{"formula": "monoclinic BiSbSTeSe", "sg": "Cm, #8", "case": "under biaxial strain of +1% in the (100) plane", "xc": "r2SCAN+D4", "mean atomic volume [Å³ per atom]": 30}
{"formula": "monoclinic Ag3TlBi2O6", "sg": "C2/m, #12", "xc": "DFT (PBEsol)", "mean atomic volume [Å³ per atom]": 17}
{"formula": "orthorhombic Al5Sb3Te3", "sg": "Pmm2, #25", "xc": "DFT (PBEsol)", "mean atomic volume [Å³ per atom]": 30}
{"formula": "tetragonal TaCuGeSi", "sg": "P4/nmm, #129", "xc": "MS-B86bl", "mean atomic volume [Å³ per atom]": 14}
{"formula": "Au", "xc": "MS0", "mean atomic volume [Å³ per atom]": 17, "measured": "volume 16.96 Å³/atom (diffraction)"}
{"formula": "KTlGeCl5Br", "sg": "Imm2", "xc": "rev-vdW-DF2", "mean atomic volume [Å³ per atom]": 27}
{"formula": "MgHg3S2Se2", "sg": "R3m", "xc": "DFT (PBEsol)", "mean atomic volume [Å³ per atom]": 21}
{"formula": "cubic MgScPdSn", "sg": "F-43m, #216", "xc": "hybrid DFT (HSE06)", "mean atomic volume [Å³ per atom]": 19}
{"formula": "cubic Zr3TaC", "sg": "Pm-3m, #221", "xc": "LDA+SOC", "mean atomic volume [Å³ per atom]": 18}
{"formula": "cubic PtGaGe", "sg": "F-43m, #216", "xc": "PET-MAD-S 1.6 (machine-learned potential)", "mean atomic volume [Å³ per atom]": 18}
{"formula": "MgAg2GeS4", "sg": "P-42m", "xc": "AM05", "mean atomic volume [Å³ per atom]": 22}
{"formula": "CsCdP", "sg": "P4/nmm", "xc": "DFT (PBEsol)", "mean atomic volume [Å³ per atom]": 29}
{"formula": "rhombohedral ZnAl2TiO6", "sg": "R3, #146", "xc": "MACE-MPA-0 (machine-learned potential)", "mean atomic volume [Å³ per atom]": 10}
{"formula": "TaIr5", "sg": "P2/m", "xc": "hybrid DFT (HSE06)", "mean atomic volume [Å³ per atom]": 14}
{"formula": "trigonal CsRb3K2As2", "sg": "P3m1, #156", "case": "at a pressure of 2 GPa", "xc": "HISS", "mean atomic volume [Å³ per atom]": 37}
{"formula": "Cu6SnWSe8", "sg": "F-43m", "xc": "hybrid DFT (HSE06)", "mean atomic volume [Å³ per atom]": 23}
{"formula": "Mg4SnSe2Te3", "sg": "R3m", "case": "-1% biaxial strain in the (0001) plane", "xc": "PET-OMat-S (machine-learned potential)", "mean atomic volume [Å³ per atom]": 25}
{"formula": "monoclinic Ga4BNP4", "sg": "Cm, #8", "xc": "DFT (r2SCAN)", "mean atomic volume [Å³ per atom]": 16}
{"formula": "ZrSe2", "sg": "R-3m", "case": "at 2 GPa", "xc": "r2SCAN+D3(BJ)", "mean atomic volume [Å³ per atom]": 25}
{"formula": "hexagonal BaCaOTe", "sg": "P6_3mc, #186", "xc": "SevenNet-0 (machine-learned potential)", "mean atomic volume [Å³ per atom]": 32}
{"formula": "rhombohedral LaSF", "sg": "R-3m, #166", "xc": "DFT (r2SCAN)", "mean atomic volume [Å³ per atom]": 23, "measured": "LaSF (P4/nmm): volume 19.09 Å³/atom (diffraction)"}
{"formula": "tetragonal ordered Na0.5Li1.5Te", "sg": "P-4m2, #115", "xc": "DFT-LDA", "mean atomic volume [Å³ per atom]": 24}
{"formula": "cubic NaBaAs", "sg": "F-43m, #216", "xc": "optB88-vdW", "mean atomic volume [Å³ per atom]": 35}
{"formula": "RbFeSe2", "sg": "I-4m2", "xc": "DFT (PBEsol)", "remark": "not the ground state", "mean atomic volume [Å³ per atom]": 25}